According to HISS+SOC, L12 Pt₃Al (+0.8% biaxial strain parallel to (110)) (remark: without LO-TO splitting) has a top zone-centre optical mode of 222 1/cm.
At the HSE level, Al₄BAs₄Sb (R3m) shows a calculated E_gap of 0.00 eV.
According to GGA-PBEsol, SrPtP (P6₃/mmc) has a cell volume per atom of 21.5 Å³ per atom.
At the GGA-PBEsol level, InAl₂P₂As (I-4m2) (-2.4% uniaxial strain parallel to [110]) shows a lowest zone-centre optic mode frequency (negative when imaginary) of 75.80 1/cm, a mean κ_lat (T = 300 K) of 24.88 W/m-K, a κL perpendicular to c at 300 K of 28.35 W/m-K and a Tr(κL)/3 at 300 K with zero isotopic mass variance of 24.94 W/m-K.
According to r2SCAN+rVV10+SOC, Pb₃Zn₂Te₅ (R3m) has an E_f of -0.39 eV atom⁻¹.
At the HSE level, AlMo7 (P4/mmm) shows a cell volume per atom of 15.3 Å³ per atom.
At the HSE03 level, CoNi₅ (P4/mmm) (uniaxial [110] strain of +1.6%, laterally clamped) (remark: doubtful: the cell isn't fully relaxed) shows a net spin moment of 1.04 μB/atom.
According to r²SCAN, KMg2Cd2P3 (R-3m) has a lowest zone-centre optic mode frequency (negative when imaginary) of 53.18 1/cm.
According to GGA-PBEsol, Sc₅Co₄Fe (P4/mmm) has a transverse elastic wave velocity in the polycrystal of 3.215 km s⁻¹ and a θD from the mean sound velocity of 438.6 K.
According to AM05, AlZnSn (P6₃mc) has an E_f of 0.17 eV atom⁻¹.
According to PET-OMAD-S (machine-learned potential), epsilon1-Cu3Ge (Pmmn) (+1% biaxial strain in the (010) plane) has a lowest zone-centre optic mode frequency (negative when imaginary) of 83.49 1/cm.
At the HSE level, FeC₂N₂S₂ (C2/m) (+0.75% uniaxial strain parallel to [100]) (remark: not the ground state) shows a largest local magnetic moment (spin contribution) of 3.475 μB. In experiments on unstrained FeC2N2S2 (C2/m), the ordered moment is 4.95 μB (for Fe, 10 K, neutron powder diffraction).
According to AM05, AlBAs₂ (P-4m2) has a calculated E_gap of 0.61 eV.
According to SCAN, BaYBS4 (C2/m) (remark: doubtful: it includes the strain energy of another functional's geometry) has an E_f of -1.80 eV atom⁻¹.
According to SCAN, SnGe (P3m1) has a density of states N(E) averaged over approximately EF ± 0.2 eV of 0.140 states/eV per atom.
According to r²SCAN, rhombohedral WS₂ ([11-20]–[1-100] shear strain: +1.2%) has a calculated E_gap of 1.27 eV. Measurements on unstrained WS2 (3R, R3m) find an optical gap of 2.07 eV.